Computed values

Compound, Symmetry, System, Functional, Result, experiment
Sc₂Os, No. 139, -, GGA-PBEsol, bulk resistivity at room temperature 16.6 μΩ·cm, -
TiGe₂O₆, No. 65, "temperature: 300, grain: 20", r2SCAN meta-GGA, "isotopically pure average lattice thermal conductivity at room temperature (r2SCAN, BTE) 21.00 W/(m·K); four-phonon contribution to the total scattering rate of heat-carrying phonons at room temperature (BTE, r2SCAN) 5 %; thermal-conductivity-weighted median phonon mean free path at room temperature from r2SCAN BTE calculations 37.8 nm", -
La₄Bi₃, No. 220, -, r²SCAN+rVV10, theoretical density 8.19 g cm⁻³; formation energy with respect to competing phases 16 meV per atom; cohesive energy E_c 4.64 eV/atom; electronic DOS g(E_F) 0.68 per eV per atom, -
CaAuP, No. 194, -, r²SCAN+rVV10, V/N 20.5 Å³ per atom, volume = 20.47 Å³/atom (diffraction)
AcTc4Ga2, Cmmm, -, r2SCAN meta-GGA, ΔH_f -0.29 eV/atom, -
CsBeCl₃, No. 38, -, HSE06 hybrid DFT, computed direct band gap 6.56 eV, -
Ba₂Mg(BO₃)₂, No. 166, -, HSE06 hybrid DFT, computed direct band gap 6.55 eV; theoretical density 5.03 g cm⁻³; formation energy with respect to competing phases -13 meV per atom, -
Ca₂MgPd₃, No. 166, -, r2SCAN meta-GGA, magnetic moment per atom 0.00 Bohr magnetons per atom, -
Th₂CSb, No. 166, -, "r²SCAN, for the best-conducting or the mean polarisation", first plasmon energy E_p (best-conducting or mean polarisation) 14.92 eV, -
Li₂CdF₄, No. 12, -, rev-vdW-DF2, V/N 13.4 Å³ per atom, -
Li₂PdPt, No. 187, -, optB86b-vdW, theoretical density 9.56 g cm⁻³; formation energy with respect to competing phases 0 meV per atom; electronic DOS g(E_F) 0.31 per eV per atom, -
YMgCI, No. 164, -, "a calculation of effective masses (r²SCAN on HSE06+D3's structure, without spin-orbit coupling)", minimum eigenvalue of the hole effective-mass tensor 0.45 m0; m_h* along the heaviest direction 2.30 m0; density of states effective mass of holes m_dh 1.40 m0; separation ΔE between the top valence band and the next lower band at the hole band edge 0.00 eV; smallest separation ΔE_min to the next band for near-edge hole states 0.00 eV, -
montroydite (HgO), Pnma, -, GGA-PBEsol, theoretical density 10.94 g cm⁻³, "density = 11.14 g/cm³ (montroydite, orthorhombic)"
Li₂HgCl₂, No. 139, -, r²SCAN+rVV10, ΔH_f -1.61 eV/atom, -
D022 NbAl₃, -, -, r2SCAN meta-GGA, magnetic moment per atom 0.00 Bohr magnetons per atom, -
KTbCr₂O₈, No. 19, -, r2SCAN meta-GGA, "largest squared coupling factor of the longitudinal thickness mode 0.2 %; maximum longitudinal piezoelectric coefficient d_33 2.6 pC/N; maximum longitudinal piezoelectric stress coefficient 0.13 C m⁻²; largest transverse piezoelectric stress coefficient e31,f of a film clamped in plane 0.35 C m⁻²; highest longitudinal piezoelectric g constant 28.5 mV m/N; maximum energy harvesting figure of merit e31,f²/ε 1.5 GPa", -